According to MACE-MPA-0 (machine-learned potential), tetragonal Sn$_2$BiNbO$_6$ (P4/mmm, #123) has a V/N of 15.5 Å3/atom. According to GGA-PBE, rock salt NaF (Fm$\bar{3}$m, #225) has a V/N of 13.1 Å3/atom. Measurements on NaF (Fm-3m) find a volume of 12.49 Å³/atom (341 K, diffraction). According to GGA-PBEsol, MnFe3N (Pm-3m) (-1% uniaxial strain along [110]) has a V/N of 10.5 Å3/atom. According to DFT-LDA, monoclinic TiSi$_2$O$_6$ (C2, #5) has a V/N of 12.7 Å3/atom. According to MACE-MPA-0 (machine-learned potential), tetragonal Ti$_6$MgAlC$_2$ (P4/mmm, #123) has a V/N of 14.8 Å3/atom. At the GFN1-xTB (tight binding) level, rhombohedral ordered Sn$_{0.5}$Ge$_{0.5}$ (R$\bar{3}$m, #166) shows a V/N of 28.6 Å3/atom. At the SevenNet-0 (machine-learned potential) level, Na2LiFeF6 (P-3m1) shows a V/N of 13.8 Å3/atom. According to GGA-PBE, orthorhombic KNaPdF$_4$ (Fmm2, #42) has a V/N of 16.7 Å3/atom.